compound, symmetry, system, theory, remark, volume per atom [Å3/atom], expt.
Sr₄Cd₄Pb₃Te₃, Cm, -3% biaxial strain in the (001) plane, DFT (PBE), -, 33, -
NiFe2, Fm-3m, -, DFT (PBE), -, 14, -
ZrCo₆Ge₆, P6/mmm, -1.6% biaxial strain in the (11-20) plane, WC, -, 13, unstrained ZrCo6Ge6 (P6/mmm): volume = 13.32 Å³/atom (diffraction)
Al₃Ni, Pm3̄m, -, EAM (force field), -, 15, -
In₅GaNAs₅, Cm, -0.75% uniaxial strain along [001], DFT (PBEsol), -, 25, -
Co2NiSi6, I4/mmm, +2% biaxial strain in the (100) plane, DFT (PBE), -, 13, -
ReMoS2Se2, P3m1, -, optB88-vdW, -, 20, -
NaCrSe2, R-3m, +2% biaxial strain in the (0001) plane, MACE-MPA-0 (machine-learned potential), -, 22, "unstrained NaCrSe2 (R-3m): volume = 20.34 Å³/atom (4 K, diffraction)"
TaVO₅, Pm, -, PET-MAD-S 1.6+D3(BJ) (machine-learned potential), -, 12, TaVO5 (Pnma): volume = 16.19 Å³/atom (diffraction)
rock-salt VC, Fm-3m, at 6 GPa, GFN1-xTB (tight binding), -, 9, VC (Fm-3m) at ambient pressure: volume = 9.14 Å³/atom (diffraction)
CaCH₂O₃Cl, C2/m, -2% biaxial strain in the (001) plane, r2SCAN meta-GGA, -, 11, unstrained CaCH2O3Cl (C2/m): volume = 11.88 Å³/atom (diffraction)
ordered In₀.₅Ga₀.₅N, P3m1, -, DFT (PBE), -, 14, -
MnFePtNi5, P4/mmm, -1% biaxial strain in the (100) plane, DFT (PBEsol), -, 11, -
KHg₂, Imma, -, DFT (PBE), doubtful, 34, volume = 30.55 Å³/atom (diffraction)
sodium yttrium oxide (NaYO₂), I4₁/amd, -, RPBE, -, 14, NaYO2 (C2/c): volume = 13.62 Å³/atom (diffraction)
CaFeOS, Cmc2₁, -1.5% biaxial strain in the (001) plane, CHGNet 0.3.0 (machine-learned potential), doubtful: it relaxed to a cell whose proportions differ from the given one's by over 8%, 18, "unstrained CaFeOS (P63mc): volume = 17.29 Å³/atom (293 K, diffraction)"
ordered Hf₀.₅Ti₀.₅O₂, P4̄m2, -, DFT (PBEsol), -, 10, -
ruthenium (Ru), -, -, RPBE, -, 14, volume = 13.57 Å³/atom (diffraction)
NbO2, I41/a, -, DFT (PBEsol), -, 12, -
ordered CdSe₀.₅Te₀.₅, P4̄m2, -, PBEsol+D3(BJ), -, 30, -
TiWO₅, Amm2, -4.5% biaxial strain in the (100) plane, DFT (PBE), -, 12, -
GaAl3P2As2, R3m, -, DFT (PBEsol), -, 22, -
ordered Ga₀.₇₅Al₀.₂₅As, I4̄2m, +1% biaxial strain in the (100) plane, r2SCAN meta-GGA, -, 23, -
NaMgBO₃, C2/c, +0.5% uniaxial strain along [100], CHGNet 0.3.0 (machine-learned potential), -, 10, "unstrained NaMgBO3 (C2/c): volume = 10.02 Å³/atom (295 K, diffraction)"
half-Heusler LuAuSn, -, -, r2SCAN meta-GGA, -, 24, volume = 23.58 Å³/atom (diffraction)
YGa2AlN4, I-4m2, -, DFT (PBEsol), -, 11, -
Mo₁₂Pt₂AgAl, P2/m, -2% biaxial strain in the (010) plane, DFT (PBE), -, 15, -
α-CsCl, Pm-3m, -, DFT-LDA, -, 31, volume = 34.84 Å³/atom (diffraction)
La2NiSnO6, P21/c, spins ferromagnetic, DFT (PBE), -, 13, -
Hf₃NbO₈, P4̄m2, +1% biaxial strain in the (001) plane, DFT (PBE), -, 11, -
Ta₃Sn, Pm3̄n, -1.2% biaxial strain in the (001) plane, DFT (PBEsol), -, 18, unstrained Ta3Sn (Pm-3n): volume = 18.36 Å³/atom (diffraction)
In4GaPSb4, Cm, -1% biaxial strain in the (010) plane, PET-MAD-S 1.6+D3(BJ) (machine-learned potential), -, 31, -